Computed values

Crystal & Space group & System & lab value & Theory & Calculated band gap [eV] \\
\hline
TiCu3LiS4 & P-43m, no. 215 & r²SCAN-relaxed geometry & band gap 2.23 eV (powder, diffuse reflectance) & CAM-B3LYP & 5.36 \\